Computed values

Q: What does TASK give for O<sub>10</sub>SnTi<sub>4</sub> [P-42<sub>1</sub>m]?
A: The calculated excess of the least direct gap over the band gap in TASK is 0.02 eV.

Q: What does r2SCAN+rVV10 give for La<sub>3</sub>SSb<sub>2</sub> [P-3m1]?
A: The calculated band gap is 0.00 eV.

Task: estimate the derived from a search for surface states (r2SCAN) result for HfN<sub>2</sub>Zn [P3m1].
Answer: share of the crystal's semilocal gap that the face keeps 91 %

Q: What does DFT-r2SCAN give for B<sub>2</sub>C<sub>6</sub>Ca [Cmcm]?
A: The formation energy is -0.20 eV/atom.

Q: What does r2SCAN+rVV10 give for the (20-21) surface plane of titanium monosulfide (TiS) [P-6m2]?
A: The surface energy is 1.98 J/m2.

Task: estimate the the study of a defect (r2SCAN+rVV10, against HSE06's band edges, with one trapped carrier's self-interaction removed) result for substitutional antimony on the selenium site (Sb<sub>Se</sub>) in ordered CdSe<sub>0.75</sub>S<sub>0.25</sub> [Pmn2<sub>1</sub>].
Answer: defect's formation energy in mid-gap, under the growth that favours it 1.28 eV

Task: estimate the DFT-r2SCAN result for a dilute Fe impurity in AuTa<sub>5</sub> [Cmmm].
Answer: heat of solution of Fe -0.08 eV, heat of solution of Fe at saturation 0.09 eV and change of volume by one atom of Fe -4.9 Å³

Q: What does DFT-r2SCAN give for Al<sub>22</sub>Mg<sub>7</sub>O<sub>40</sub> [Cm]?
A: The shear modulus is 107 GPa and the Young's modulus is 274 GPa.

Q: What does the study of adsorption in the RPA (on RPBE's orbitals and r2SCAN's structures) give for AgGeP<sub>3</sub>Si(010) [Cc] (sites: 1)?
A: The adsorption energy of CO in the RPA is -0.08 eV.

Task: estimate the r2SCAN+rVV10 result for Ag2MgBr4 [I-42m].
Answer: formation energy -0.90 eV/atom

Task: estimate the r2SCAN+U+rVV10 result for CaNi4O8 [R-3m].
Answer: density 4.37 g/cm³ and energy above competing phases 46 meV/atom

Q: What does DFT-HSE06 give for Er<sub>2</sub>OS<sub>2</sub> [P2<sub>1</sub>/c]?
A: The formation energy is -2.86 eV/atom.

Task: estimate the DFT-r2SCAN result for Bi<sub>6</sub>MoO<sub>12</sub> [R-3] (non-spin-polarized).
Answer: density 8.75 g/cm³ and cohesive energy 4.29 eV/atom

Q: What does DFT-r2SCAN give for Ag<sub>8</sub>GaIn<sub>2</sub> [C2/m]?
A: The formation energy is -0.01 eV/atom.

Q: What does DFT-r2SCAN give for Al<sub>4</sub>Ba [I4/mmm] (face: (0 0 1))?
A: The surface energy of the lowest termination of (001) is 0.45 J/m² and the work function of the lowest termination of (001) is 2.00 eV.

Q: What does the study of adsorption in HSE06+D4 (starting from r2SCAN's structures) give for Pd<sub>4</sub>Sn<sub>3</sub>(110) [I4/mmm]?
A: The adsorption energy of H by HSE06+D4 is -0.06 eV, the adsorption energy of CO by HSE06+D4 is -0.74 eV and the adsorption energy of H less that of CO by HSE06+D4 is 0.68 eV.

Task: estimate the DFT-HSE06 result for Mg3ZnSe4 [P-43m].
Answer: calculated band gap 3.26 eV

Task: estimate the the study of a defect (r2SCAN+rVV10, against HSE06's band edges, with one trapped carrier's self-interaction removed) result for As on Se's site in Mg2Cd2TeSe3 [C2].
Answer: defect's formation energy in mid-gap, under the growth that favours it 1.14 eV and defect's formation energy in mid-gap on its cheapest site, under the growth that favours it 1.14 eV

As measured, Fe2B (I4/mcm) has a density of 7.34 g/cm³ (tetragonal).
Task: estimate the DFT-PBEsol result for diiron boride (Fe<sub>2</sub>B) [I4/mcm].
Answer: density 7.88 g/cm³, energy above competing phases -53 meV/atom and states at Fermi level 0.84 per eV per atom

Q: What does DD-RSH-CAM with spin-orbit coupling give for CdMgP<sub>4</sub>Sn<sub>2</sub> [I-4]?
A: The calculated band gap is 1.79 eV.

Task: estimate the DFT-PBEsol result for Cu<sub>2</sub>Nb<sub>3</sub> [I4/mmm].
Answer: formation energy 0.04 eV/atom

In the lab, TaS2 (P-3m1) shows a work function of 5.2 eV.
Q: What does vdW-DF-cx give for 1T-tantalum disulfide(0001)?
A: The work function is 5.24 eV.

Q: What does r2SCAN+rVV10 give for Ga<sub>4</sub>PbSb<sub>2</sub>Te [I-42m]?
A: The formation energy is -0.13 eV/atom.

Q: What does DFT-r2SCAN give for Cs<sub>5</sub>Ga<sub>3</sub>Se<sub>7</sub> [C2/m]?
A: The electronic permittivity by r2SCAN is 4.05.

Task: estimate the DFT-r2SCAN result for BiGa<sub>2</sub>P [I-42d].
Answer: density 6.22 g/cm³, energy above competing phases 60 meV/atom and cohesive energy 3.05 eV/atom

Q: What does DFT-r2SCAN give for CaO<sub>5</sub>SiSn [C2/c]?
A: The depth of the self-trapped electron's level is 1.60 eV and the electron self-trapping energy is 0.08 eV.

Q: What does DFT-HSE06 give for N<sub>3</sub>TaZn<sub>2</sub> [Cmc2<sub>1</sub>]?
A: The complexity factor of the electrons in HSE06 is 1.2, the electron mass in HSE06, in the lightest direction is 0.45 mₑ, the electron mass in HSE06, in the heaviest direction is 1.28 mₑ, the least vertical distance from the electrons' band to the next, near its edge, in HSE06 is 0.94 eV, the assured complexity factor of the electrons in HSE06 is 1.2 and the assured density-of-states mass of the electrons in HSE06 is 0.88 mₑ.

Q: What does learned potential, on a structure that it relaxed and DFT didn't give for Ge<sub>2</sub>Rh<sub>2</sub>Y(001) [I4/mmm] (slab: large)?
A: The adsorption energy of CO by a learned potential, on a structure that it relaxed and DFT didn't is -0.987 eV.

Q: What does RPBE give for C<sub>3</sub>Nb<sub>2</sub>Zr(010) [Immm]?
A: The adsorption energy of CO by RPBE is -0.49 eV.

Q: What does r2SCAN+rVV10 give for NbSi(111) [Cmcm]?
A: The work function is 4.52 eV.

Q: What does r2SCAN, against HSE06's band edges give for iron at an interstitial site (Fe<sub>i</sub>) in O<sub>6</sub>SnTa<sub>2</sub> [C2/c]?
A: The defect's donor level, below the conduction-band bottom is 0.52 eV and the defect's deepest level, from the nearer band edge is 1.31 eV.

Task: estimate the G₀W₀@r2SCAN result for BaGaLaO<sub>4</sub> [P2<sub>1</sub>2<sub>1</sub>2<sub>1</sub>].
Answer: calculated band gap by G0W0 6.49 eV